Calculated properties

formula & symmetry & case & functional & remark & result & experiment \\
\hline
EuTiO3 & I4/mcm & +2.4% biaxial strain in the (001) plane, other dimensions held & LDA & - & mean nearest-neighbour distance 2.070 Å; min. O–1NN distance 1.945 Å; distance from O to its farthest first-shell neighbor 1.977 Å & - \\
K3Ru2OBr10 & I4/mmm & - & PBE & - & theoretical E$_g$ 0.00 eV & - \\
YSc$_2$N$_3$ (yttrium scandium nitride) & Immm & - & PBE & - & cell volume per atom 12.6 Å^3/atom & - \\
laitakarite (Bi$_4$Se$_3$) & - & (11-20) biaxial strain, ε = +2% & GFN1-xTB (tight binding) & - & strain energy 7.718 meV/atom; ⟨σ$_∥$⟩ (tension positive) 2.021 GPa & - \\
Mn$_2$Fe$_3$Co$_3$ intermetallic & Pmm2 & +3.6% strain applied along the [100] axis & PBE & doubtful & theoretical E$_g$ 0.00 eV & - \\
GaIn$_7$PSb$_7$ & Cm & - & PET-OMat-S (machine-learned potential) & - & lowest Γ-point phonon frequency excluding acoustic modes (imaginary reported as negative) 26.06 cm-1 & - \\
Fe2P-type barium chloride & - & -3% strain applied along the [0001] axis & LAK & - & cell volume per atom 29.8 Å^3/atom & unstrained BaCl2 (Fm-3m): volume 32.95 Å³/atom (diffraction) \\
ScInN$_2$ (scandium indium nitride) & R-3m & (0001) biaxial strain, ε = -0.8% & PBEsol & - & lowest Γ-point phonon frequency excluding acoustic modes (imaginary reported as negative) 135.8 cm-1; direction-averaged optical dielectric constant 9.027; orientationally averaged refractive index in the long-wavelength limit 3.004 & - \\